formula	space group	case	measured	theory	remark	result
MgCdSe2	#160	-	-	MACE-MPA-0 (machine-learned potential)	-	E_f -0.94 eV atom⁻¹
MgO (magnesium monoxide)	#160	-	MgO (Fm-3m): volume = 9.31 Å³/atom (296 K, diffraction)	rigid-ion Morse (force field)	-	mean atomic volume 12.1 Å^3/atom
Ra3CaO4	#65	-	-	optPBE-vdW	-	effective mass of electrons 0.54 m_e
NiRhAl2	#160	-	-	r2SCAN	-	average DOS within approximately ±0.2 eV of the Fermi level 0.568 states/eV per atom; average band velocity magnitude at EF 4.169 10⁵ m/s
CdIn2SnO6	#148	-	-	PET-MAD-S 1.6 (machine-learned potential)	-	lowest q = 0 optical phonon frequency ν_opt (minus sign if imaginary) 96.02 1/cm; average κL at 300 K 6.648 W m-1 K-1; lattice thermal conductivity κ⊥ (normal to c) at 300 K 7.192 W m-1 K-1; c-axis lattice thermal conductivity at 300 K 5.559 W m-1 K-1; average κL at 300 K (isotopically pure) 6.683 W m-1 K-1
Ga2Al2PSb3	#160	-	-	r2SCAN+SOC	-	mean atomic volume 27.0 Å^3/atom
Ti2Zr4B3C	#5	with the lattice vectors of Hf2Zr4B3C	-	r2SCAN	-	average nearest-neighbor distance ⟨dNN⟩ 2.319 angstrom; mean distance d_avg of the 4 nearest atoms from the Ti site 2.316 angstrom
CaMgSbI	#166	-	-	LDA	without LO-TO splitting	highest phonon wavenumber at q = 0 (without LO–TO splitting) 262 1/cm